Computed values

RPBE gives CoPtNi2 [No. 65] (remark: doubtful: it includes the strain energy of another functional's geometry) a formation enthalpy of 0.00 eV/atom.

DFT (r2SCAN) gives t-Te (ε = -2.25% along [11-20], all other strain components zero) a calculated energy band gap of 0.44 eV. In the lab, unstrained Te (P3121) shows a band gap of 0.32 eV (298 K).

DFT (r2SCAN) predicts that Sr3Mn2O5 [No. 71] has a magnetization M of 0.77 Bohr magnetons per atom.

DFT (PBE) predicts that Ba4As3 [I-43d] (-4.5% uniaxial strain along [001]) has an electronic density of states near the Fermi level (within about 0.4 eV) of 0.630 states/eV per atom.

DFT (r2SCAN) gives MnS2 [No. 58] (remark: not the ground state) a magnetization M of 0.33 Bohr magnetons per atom.

DFT (PBE) predicts that Sc2InGaN4 [No. 139] (+3% isotropic strain within the (001) plane) has a V/N of 11.9 Å³/atom.

DFT (PBEsol) predicts that Sr4As2O [No. 139] (uniaxial strain ∥ [110]: +1.5%) has a lattice parameter a of 4.843 Å, a cell parameter along the c axis of 16.16 Å, a calculated density of 4.525 g/cc, an avg. NN distance rNN of 2.720 Å, a d_min(Sr–first shell) of 2.421 Å and a maximum first-shell bond length around strontium of 3.090 Å. As measured, unstrained Sr4As2O (I4/mmm) has a = 4.831 Å.

SevenNet-l3i5+D3(BJ) (machine-learned potential) gives LuScTaNbO8 [No. 3] (+3% isotropic strain within the (010) plane) a V/N of 12.5 Å³/atom.

SevenNet-l3i5 (machine-learned potential) gives CdCr2Te4 [No. 227] (remark: without LO-TO splitting) a maximum zone-center phonon frequency (no LO-TO splitting) of 230 1/cm.

hybrid DFT (HSE06) predicts that ZrI4 [No. 13] (uniaxial strain ∥ [100]: -2.4%) has a calculated smallest direct gap of 2.607 eV.

DFT (PBE) predicts that tetragonal PbTiO3 (uniaxial strain ∥ [110]: +1.5%) has a lattice parameter a of 3.873 Å, a cell parameter along the c axis of 4.677 Å, a calculated density of 7.174 g/cc, an avg. NN distance rNN of 1.996 Å, a d_min(Ti–first shell) of 1.745 Å and a maximum first-shell bond length around titanium of 1.745 Å. Experiment gives unstrained PbTiO3 (tetragonal perovskite, P4mm) a = 3.899, c = 4.153 Å. Experiment gives unstrained PbTiO3 (tetragonal, P4mm) a density of 7.94 g/cm³ (calculated from crystal structure).

DFT (r2SCAN) gives FeO [Fm-3m] an electronic density of states near the Fermi level (within about 0.2 eV) of 0.602 states/eV per atom, an average band velocity magnitude at EF of 3.254 10⁵ m/s, a spin polarization near EF of -99.92 % and a largest atomic spin magnetic moment of 3.678 μB. Experimentally, FeO (Fm-3m) has an ordered moment of 4.03 μB (for Fe, for the composition Fe₀.₉₉O, at 8 K, by neutron diffraction, on a powder).

DFT (PBEsol) predicts that Bi2Al4O9 [Pbam] has a V/N of 11.9 Å³/atom. As measured, it has a volume of 11.91 Å³/atom (300 K, diffraction).

DFT (PBEsol) gives InGaAl2O6 [No. 146] (ε = +3% along [11-20], all other strain components zero) a strain energy of 9.769 meV atom⁻¹ and a σ (uniaxial, tension positive) of 10.94 GPa.

DFT (PBEsol) predicts that wurtzite BeO [No. 186] (uniaxial strain ∥ [0001]: -0.8%) has a minimum optical phonon frequency ω_min at the Γ point (imaginary modes negative) of 325.9 1/cm and a mean clamped-ion dielectric constant of 3.122. Experiment gives unstrained BeO (P63mc) an electronic permittivity of 3 (optical dielectric constant).

rev-vdW-DF2 predicts that ordered W0.25Mo0.75Se2 [No. 6] has an electronic density of states near the Fermi level (within about 0.4 eV) of 0.287 states/eV per atom.